Formula  Symmetry  System  observed  Method  Result
Ba₂EuNbO₆  I4/m  point defect v_O⁰ (4-fold site), 30 atoms per supercell  -  HSE06 hybrid DFT  total magnetization of the cell 20 μ_B; largest local magnetic moment (spin contribution) 6.666 μ_B
Au₈Al  I4/mmm  -  -  r2SCAN+SOC  computed band-gap energy 0.00 eV
CaPtAl  Pbcm  (010) surface, 11.3 Å film  -  HSE06 hybrid DFT  computed band-gap energy 0.00 eV
rhombohedral perovskite LaAlO₃  -  point defect Ga_Al, site fraction 1/8  undoped LaAlO3 (R-3c): band gap = 5.6 eV (single crystal, optical measurement)  revPBE0  computed width of the largest electronic gap close to EF 6.233 eV; computed HOMO-LUMO gap 6.233 eV